Calculated properties

Co3ZnGa4 (Pmmm)
functional: DFT (r2SCAN)
enthalpy of formation: -0.1 eV atom⁻¹

rhombohedral lithium metaniobate (R3c)
functional: hybrid DFT (HSE06)
calculated minimum direct band gap: 5.10 eV
calculated Eg^SOC: 4.99 eV
measured: smallest direct gap 4.0 eV (single crystal, 298 K, direct transition), optical gap 3.94 eV (ferroelectric, congruent, UV-VIS absorption)

Cu2NiMnO4 (P2/m)
functional: r²SCAN+U
K0: 159 GPa

Co2TaAl(110) (Fm-3m)
functional: DFT (r2SCAN)
r²SCAN ΔE_ads(H): -0.99 eV
r²SCAN ΔE_ads(S): -3.42 eV
r²SCAN adsorption energy difference ΔE_H* − ΔE_S*: 2.42 eV

NbGaGe(100) (Fdd2)
functional: DFT (r2SCAN)
remark: on (100), next to Ga and Nb
dissociative chemisorption energy of H2 with fragments on neighbouring sites at the r²SCAN level: -0.39 eV

PtC2O4N3H8Cl2 (P-1)
functional: r²SCAN+rVV10
ρ_calc: 3.26 g cm⁻³
energy relative to competing phases: 515 meV atom⁻¹
crystal binding energy relative to isolated atoms: 3.76 eV atom⁻¹

Sc5S6 (C2/m)
functional: r²SCAN+rVV10
modulus of elasticity in shear: 62 GPa
modulus of elasticity in tension: 151 GPa

ilmenite-type magnesium metastannate(01-12), on: anion
functional: DFT (r2SCAN)
anion-site hydrogen adsorption energy ΔE_ads: -0.51 eV